Formula  Space group  System  Method  Remark  Result  measured
thorium oxysulfide  P4/nmm  -  optB88-vdW  -  calculated direct band gap 1.22 eV  band gap 2.22 eV (single crystal, single-crystal optical absorption)
potassium peroxide  Cmce  -  r2SCAN0  -  a-axis lattice constant 6.649 Å; lattice constant b 6.929 Å; lattice constant c 6.424 Å  a = 6.736, b = 7.001, c = 6.479 Å (diffraction, on the paper's own axes)
YNi2B2C  I4/mmm  -  r2SCAN0  -  elastic stiffness constant C$_{33}$ 260 GPa; elastic stiffness constant C$_{44}$ 73.5 GPa; elastic stiffness constant C$_{66}$ 143 GPa  C33 261 GPa (300 K, ultrasound), C44 64.4 GPa (single crystal, 300 K, resonant ultrasound spectroscopy), C66 140 GPa (77 K, ultrasonic phase method)
BaPd(IO3)4  P1  -  RPBE  it relaxed far from the starting structure  formation energy per atom -0.53 eV atom⁻¹  -
Fe2P-type Pt$_{2}$Ge  P$\bar{6}$2m  -  rev-vdW-DF2  -  mean atomic volume 15.6 Å³ per atom  -
LaAl  Cmcm  -  vdW-DF3-opt2  -  a-axis lattice constant 9.411 Å; lattice constant b 7.716 Å; lattice constant c 5.707 Å  -
W5Si3-type Cr$_{5}$Si$_{3}$  -  -  SCAN  -  mean atomic volume 12.1 Å³ per atom  volume 12.18 Å³/atom (diffraction)
GdAg$_{2}$  I4/mmm  -  BLYP  -  mean atomic volume 23.9 Å³ per atom  volume 21.84 Å³/atom (diffraction)
CeRu2Si2  I4/mmm  -  r2SCAN  -  spin contribution to the Ce magnetic moment 0.83 Bohr magnetons  -
cubic BAs  F-43m  -  r2SCAN+D4  -  elastic stiffness constant C$_{33}$ 294 GPa; elastic stiffness constant C$_{44}$ 160 GPa; elastic stiffness constant C$_{66}$ 160 GPa  C44 149 GPa (zinc blende, single crystal, 300 K, picosecond ultrasonics with literature bulk modulus)
tiemannite (mercury selenide)  -  -  vdW-DF3-opt2  -  Γ-point TO mode frequency 119 cm^-1  zone-centre TO phonon 130 cm⁻¹
HfAu3  Pmmn  on the r2SCAN structure  RPA  -  E$_{coh}$ 4.51 eV atom⁻¹  -
K$_{2}$Mn(SO$_{4}$)$_{2}$·2H$_{2}$O  P$\bar{1}$  -  r2SCAN0  -  formation energy per atom -1.71 eV atom⁻¹  K2Mn(SO4)2(H2O)2 (phase not stated): formation enthalpy -743.7 kcal/mol (298 K)
C15 YIr$_{2}$  Fd$\bar{3}$m  -  rVV10  -  mean atomic volume 18.7 Å³ per atom  volume 17.58 Å³/atom (diffraction)
AuI  P42/ncm  -  PBE  -  calculated direct band gap 2.16 eV  -
FeSi-type chromium monosilicide  -  -  LDA  -  formation energy per atom -0.36 eV atom⁻¹  formation enthalpy -53.3 kJ/mol (298 K, Knudsen effusion mass spectrometry)
BaCuTeF  P4/nmm  on the r2SCAN structure  HSE06 with spin-orbit coupling  -  calculated direct band gap 1.72 eV  band gap 2.3 eV (298 K, bulk sample)
iron digermanide  I4/mcm  -  PET-OMATPES (a learned potential that was trained on r2SCAN), at its own relaxed structure and not DFT's  -  formation energy per atom 0.13 eV atom⁻¹  -
gamma′-trinickel aluminide  -  -  OFR2  -  isotropic shear modulus 99.4 GPa; polycrystalline Young's modulus E 258 GPa; isotropic transverse contraction ratio 0.296; elastic stiffness constant C$_{11}$ 283 GPa; elastic stiffness constant C$_{12}$ 174 GPa; elastic stiffness constant C$_{13}$ 174 GPa  shear modulus 77.3 GPa (L1_2), Young's modulus 201 GPa (γ', polycrystalline average), Poisson's ratio 0.308 (γ', polycrystalline average), C11 230 GPa, C12 148 GPa (γ')
zinc selenite  Pbca  -  r2SCAN+D4  -  mean atomic volume 13.2 Å³ per atom  volume 13.40 Å³/atom (diffraction)
Tb3Fe5O12  Ia-3d  -  r2SCAN+D3  -  mean atomic volume 11.8 Å³ per atom  volume 12.02 Å³/atom (diffraction)
BaEu2ZnO5  Pnma  -  r2SCAN  -  formation energy per atom -2.75 eV atom⁻¹  -
rutile MgF2  P42/mnm  -  HSE06  without LO-TO splitting  highest-frequency Γ mode without LO–TO splitting 511 cm^-1  highest zone-centre phonon 511.2 cm⁻¹ (rutile, single crystal, 300 K, Raman spectroscopy)
rock-salt CrN  Fm-3m  -  B3LYP  in its own antiferromagnetic order  magnetic moment 0.00 μB/atom  -
cobalt monophosphide  Pnma  -  AM05  -  magnetic moment 0.00 μB/atom  -
kesterite copper zinc germanium sulfide  I$\bar{4}$  -  HSE06  -  a-axis lattice constant 5.356 Å; lattice constant c 10.556 Å  a = 5.342, c = 10.51 Å (X-ray diffraction)
sulvanite-type copper niobium sulfide  -  r2SCAN-optimized structure  DD-r2SCANH with spin-orbit coupling  -  calculated direct band gap 3.37 eV  -
GdScS$_{3}$  Pnma  -  RPBE  -  a-axis lattice constant 7.109 Å; lattice constant b 9.688 Å; lattice constant c 6.519 Å  a = 7.036, b = 9.457, c = 6.383 Å (diffraction, on the paper's own axes)
EuB6  Pm-3m  -  r2SCAN+D3  -  magnetic moment 0.98 μB/atom  net moment 1 μB/atom
chrysoberyl (beryllium aluminate)  -  -  r2SCAN  -  mean atomic volume 8.1 Å³ per atom  volume 8.16 Å³/atom (diffraction)
scheelite YLF  -  -  SCAN  -  formation energy per atom -4.08 eV atom⁻¹  -
molybdite (molybdenum trioxide)  -  -  LDA  the highest of several in any direction  LO(Γ) frequency 1048 cm^-1  -